formula; space group; theory; remark; cell volume per atom [Å3/atom]; measured
CoPt; R3m; PET-OMat-S (machine-learned potential); -; 13.6; CoPt (P4/mmm): volume = 13.34 Å³/atom (diffraction)
Rh₄CoAl₅; P4/mmm; r²SCAN; -; 12.9; -
Hf6CN; P312; LDA; -; 16.8; -
AuAg₆In₂; C2/m; GGA-PBEsol; -; 17.6; -
Nb₆FeAs₂; P6̄2m; SevenNet-0 (machine-learned potential); -; 16.6; -
Mg₃ZnGe₂Si₂O₁₂; P1; MACE-MPA-0+D3(BJ) (machine-learned potential); -; 10.7; -
Zr₇NbNi; Fmm2; HSE; -; 20.9; -
Sc6GeTe3S2; C2; HISS; -; 21.9; -
ScTiSi; P4/nmm; r²SCAN; -; 18.2; -
Rb₂LiCrBr₆; P3̄m1; r²SCAN; -; 30.4; -
TlSbTeO₆; P312; GGA-PBEsol; -; 16.6; -
Mn6GeSi; Pm-3; r²SCAN; doubtful: the run may have ended in a false, metastable or unconverged electronic or spin state; 11.7; -
V₃SnSe₈; P3̄m1; rev-vdW-DF2; -; 21.7; -
In₂Se; C2/m; PET-OMAD-S (machine-learned potential); -; 26.1; -
Pd₂AuCu₃; P4/mmm; EAM (force field); -; 13.9; -
BaSrNiPtPb₆; Amm2; PET-OMat-S (machine-learned potential); -; 29.6; -
ZrTi₃Co₂Ni₂Ge₄; Pm; HSE; -; 14.0; -
YCu₄; I4/mmm; r2SCAN+D3(BJ)-ATM; -; 15.0; -
TiSb; P2₁3; PET-MAD-S 1.6 (machine-learned potential); -; 19.7; TiSb (P63/mmc): volume = 22.91 Å³/atom (diffraction)
RuCo₃Ni₃; R3m; SevenNet-0 (machine-learned potential); -; 11.4; -
Ti₅ZnSb₂; I4/mcm; MACE-MPA-0 (machine-learned potential); -; 17.6; -
CdSiP2; I-42d; SevenNet-0 (machine-learned potential); -; 21.7; -
YSc₃CNS₂; C2/m; HISS; -; 15.5; -
Ru₄NiAl₅; C2/m; GGA-PBEsol; -; 12.9; -